Q: What does GW (G0W0@PBE) give for Ba2LaTaO6 (#148) (at 4 GPa)?
A: The theoretical min. direct gap is 5.187 eV.

Q: What does PBEsol give for Pb2ZrSnO6 (P4mm)?
A: The theoretical min. direct gap is 2.514 eV.

Task: estimate the PBE result for PdNi (R-3m) (started as CuPt type).
Answer: magnetization M 0.50 μB/atom

Q: What does r2SCAN give for TaNbW2As8 (#8) (-2% biaxial strain in the (100) plane)?
A: The density of states within about 0.4 eV of the Fermi energy is 0.298 states/eV per atom, the strain energy per atom is 13.15 meV per atom and the mean in-plane stress σ∥ (positive = tensile) is -6.259 GPa.

Q: What does LDA give for MgMn2Se4 (#227) (spins ferromagnetic)?
A: The magnetization M is 0.60 μB/atom.

Task: estimate the PBE result for HfSi3O8 (#3).
Answer: formation enthalpy -2.72 eV per atom

Q: What does PET-MAD-S 1.6 (machine-learned potential) give for HgIn2Se4 (I-4) (-0.75% biaxial strain in the (001) plane)?
A: The volume per atom is 29.2 A^3/atom.
Measurements on unstrained HgIn2Se4 (I-4) find a volume of 28.00 Å³/atom (diffraction).

Q: What does GFN1-xTB (tight binding) give for W4SSe7 (P3m1) (+0.8% biaxial strain in the (0001) plane) (remark: doubtful)?
A: The electron band mass is 0.65 m₀.

Q: What does SCAN give for BaSb2 (#65)?
A: The theoretical VBM–CBM gap is 0.00 eV.

Task: estimate the PBEsol result for KYTi2O6 (#121).
Answer: volume per atom 11.3 A^3/atom

Q: What does GFN1-xTB (tight binding) give for BN (#194) (started as NiAs type)?
A: The volume per atom is 5.6 A^3/atom.
In the lab, BN (F-43m) shows a volume of 5.91 Å³/atom (diffraction).

Task: estimate the GW (G0W0@PBE) result for tetragonal BaC2 (#139).
Answer: theoretical min. direct gap 4.174 eV